Calculated properties

At the HSE12s level, Cu₄PdSn [C2, No. 5] shows a computed band gap of 0.00 eV.
At the GGA-PBEsol level, Ca2CoAu3 [C2/m] shows a DOS near EF (about ±0.4 eV) of 0.876 states/eV per atom, a GH of 33.69 GPa, a modulus of elasticity (Hill average) of 90.40 GPa, a frequency of the highest optical mode at Γ in the computed cell of 220.5 1/cm, a largest single-site spin moment (m_max) of 1.064 μB and a Poisson's ratio (Hill) of 0.342.
At the GGA-PBEsol level, Ba3SrGe2O6 [P-3m1] (-1% biaxial strain in the (10-10) plane) shows an effective mass of electrons of 0.73 m_0.
At the r²SCAN level, Ta2N [P-31m] (+1.2% uniaxial strain along [1-100]) shows a unit cell dimension a of 5.334 Å, a c lattice constant of 4.916 Å, a density of 15.58 g/cc, an average nearest-neighbor distance ⟨dNN⟩ of 2.146 Å, a distance from tantalum to the closest atom in its first coordination shell of 2.130 Å and a distance from Ta to its farthest first-shell neighbor of 2.173 Å. In experiments on unstrained Ta2N (hexagonal, P63/mmc), the density is 15600 kg/m³, or 15.6 g/cm³. In experiments on unstrained Ta2N (trigonal, P-31m), a = 5.255, c = 4.919 Å.
At the r2SCAN+rVV10 level, TiZrVTe6 [Cm] (on the lattice of HfZrVTe6) shows a DOS near EF (about ±0.2 eV) of 0.348 states/eV per atom, a spin polarization near EF of 39.24 % and a largest single-site spin moment (m_max) of 1.918 μB.
According to HSE, Y2ZnSnO6 [C2/m] has a computed direct band gap of 4.471 eV and a hole effective mass mh* harmonically averaged over directions of 0.930 m_0.
According to DFT-LDA, Ba₄BiTe₂I [I4/mmm, No. 139] has a K0 of 34 GPa.
At the HSE level, γ-TiCu [P4/nmm, No. 129] (sheared by +1.5% between the [110] and [001] axes) shows a DOS near EF (about ±0.2 eV) of 0.435 states/eV per atom, an average Fermi velocity of 4.719 10⁵ m/s, an elastic strain energy of 0.937 meV atom⁻¹ and a shear stress σs of 1.266 GPa.
At the DFT-LDA level, Ti₄CoAg [P4/mmm, No. 123] shows a DOS near EF (about ±0.2 eV) of 0.759 states/eV per atom and a largest single-site spin moment (m_max) of 0.000 μB.
According to RPA@r2SCAN, Ti₂CoZn [P4/mmm, No. 123] has a ΔEf of -0.24 eV/atom.
According to DFT-LDA, NiAs-type scandium monotelluride (remark: doubtful) has an average Fermi velocity of 2.773 10⁵ m/s.
According to GLLB-SC, wurtzite ZnSe [P63mc] (-2.25% uniaxial strain along [1-100]) has an effective mass of electrons of 0.12 m_0. As measured, unstrained ZnSe (cubic, F-43m) has an electron mass of 0.16 m_e.
According to PET-MAD-S 1.6 (machine-learned potential), Zr4InGaC2 [R-3m] (remark: without LO-TO splitting) has a top zone-centre optical mode of 561 1/cm.
At the HSE level, Cs2Ba2STe2 [C2/m] (on the lattice of Cs2Pb2STe2) shows a computed direct band gap of 3.080 eV and a hole effective mass mh* harmonically averaged over directions of 1.793 m_0.
At the MACE-MPA-0 (machine-learned potential) level, PuRh₂Si₂ [I4/mmm, No. 139] (biaxial ε∥ = +3%, (100) plane) (remark: not the ground state) shows an elastic strain energy of 17.98 meV atom⁻¹ and a half-trace of the in-plane stress tensor (compression negative) of 5.463 GPa.
According to PET-OMAD-S (machine-learned potential), Zr₄TaC₅ [I4/m, No. 87] has a K0 of 230 GPa.
According to MACE-MPA-0 (machine-learned potential), manganese sulfide (MnS) [P6₃mc, No. 186] (remark: not the ground state) has a cell volume per atom of 23.0 Å3/atom. In the lab, MnS (F-43m) shows a volume of 21.95 Å³/atom (diffraction).
At the GGA-PBEsol level, Li7TaO6 [R3] (+2.25% shear strain between [0001] and [11-20]) shows a strong-absorption onset (α = 10 μm⁻¹) of 4.726 eV, a reflectivity R(λ = 589 nm) of 11.27 %, a refractive index n (λ = 589 nm) of 2.011, an extinction coefficient k at 589 nm of 0.000, a refractive index n (λ = 193 nm) of 1.615 and an extinction coefficient k at 193 nm of 0.887.
According to r²SCAN, TiCu₂Al [P4/mmm, No. 123] has a unit cell dimension a of 2.858 Å, a c lattice constant of 6.633 Å, a density of 6.191 g/cc and an average nearest-neighbor distance ⟨dNN⟩ of 2.573 Å.
According to DFT-LDA, carbon dioxide (CO₂) [P4₂/mnm, No. 136] has an E − E(Cc) of 960.1 meV atom⁻¹.
At the GGA-PBEsol level, FeCo₃Au₃ [Cm, No. 8] (uniaxially strained by +3% along [100]) shows a net magnetization of 1.12 μB per atom.
At the HLE16 level, Bi₆TeO₁₂ [R3̄, No. 148] shows an effective mass of electrons of 1.56 m_0.
At the MACE-MPA-0 (machine-learned potential) level, Fe₃RhNi₈ [C2/m, No. 12] (remark: without LO-TO splitting) shows a top zone-centre optical mode of 281 1/cm.
At the r2SCAN+D4 level, LaAlP₂O₆ [R3̄m, No. 166] (P = 5 GPa) shows a cell volume per atom of 11.0 Å3/atom.
At the N12 level, rock-salt BaO [Fm-3m] shows a GH of 37.11 GPa, a modulus of elasticity (Hill average) of 95.57 GPa, an elastic stiffness c11 of 124.9 GPa, an elastic stiffness c12 of 50.04 GPa and an elastic stiffness c44 of 36.90 GPa. Experimentally, it has a shear modulus of 36.7 GPa, a C11 of 126.14 GPa (rock salt, 298 K), a C12 of 50 GPa (experimental value quoted from Madelung's handbook) and a C44 of 34 GPa (single crystal, single-crystal ultrasonics).
At the GGA-PBEsol level, tellurium (Te) [Pm3̄m, No. 221] (P = 6 GPa) shows a cell volume per atom of 28.8 Å3/atom. When Te (P3121) at ambient pressure is measured, the volume is 33.99 Å³/atom (diffraction).
At the PET-OMat-S (machine-learned potential) level, Zr₄PSe₅ [C2/m, No. 12] shows a cell volume per atom of 23.3 Å3/atom.
At the WC level, ordered Sc₃Zr₀.₅Ti₀.₅O [Cm, No. 8] (cell parameters taken from Sc₆HfZrO₂) shows a DOS near EF (about ±0.2 eV) of 1.228 states/eV per atom.
According to PET-MAD-S 1.6 (machine-learned potential), SrNbNO₂ [P4/mmm, No. 123] has a ΘD (elastic) of 620.6 K.
At the HSE06+D3(BJ) level, In3Se4 [R-3m] (-2.4% uniaxial strain along [1-100]) shows a cell volume per atom of 23.8 Å3/atom.
At the r²SCAN level, PdSnTeSe₃ [P2₁, No. 4] (uniaxially strained by +2% along [010]) shows a distance from Pd to its farthest first-shell neighbor of 2.817 Å and a ⟨ε⊥⟩ of -0.692 %.
At the GAM level, TiVPt₂Se₈ [P2/m, No. 10] (cell parameters taken from ZrVPt₂Se₈) shows a DOS near EF (about ±0.4 eV) of 0.525 states/eV per atom, a spin polarization near EF of 37.00 % and a largest single-site spin moment (m_max) of 1.696 μB.